First-principles data

When tetragonal AgCu2NbSe4 (P-42m) is calculated with HSE, the net magnetic moment μ is 0.0 Bohr magnetons per atom.
We ran r2SCAN+rVV10 on spinel Lu2MgSe4 and found that its V/N is 26 A^3/atom.
We ran Boltzmann equation in PET-MAD, on a structure that the potential relaxed and DFT didn't on monoclinic Al2O3 (C2/m) (temperature: 300, grain: 20) and found that its mean LTC in 20 nm grains at 300 K from Boltzmann transport calculations using a machine-learned force field is 12.74 W/(m·K).
We ran HSE on zabuyelite (Li2CO3) (C2/c) (temperature: 300) and found that its c-axis lattice thermal conductivity at 300 K from the Boltzmann transport equation with HSE06 is 4.39 W/(m·K). Experimentally, Li2CO3 (C2/c) has a thermal conductivity of 1.463 W/(m K) (solid).
When tetragonal Ba3Sn2 (P4_32_12) is calculated with HSE, the lattice thermal conductivity (LTC) along the highest-LTC direction, HSE06-BTE, 300 K is 0.70 W/(m·K).
When rhombohedral C60 polymer (C) (R-3m) is calculated with r2SCAN's bands fitted to HSE06's (with spin-orbit coupling), the HSE06 band gap of the underlying bands, including spin–orbit coupling is 1.32 eV.
We ran r2SCANh on zircon ScVO4 and found that its calculated bandgap is 3.9 eV. Measurements on it find an optical gap of 3.49 eV (77 K, lowest band of the luminescence excitation spectrum).
When tetragonal NdAgTe2 (P-42_1m) is calculated with r2SCANh, of the electrons alone, at long wavelengths, the birefringence Δn is 0.140 and the optical index n is 2.979.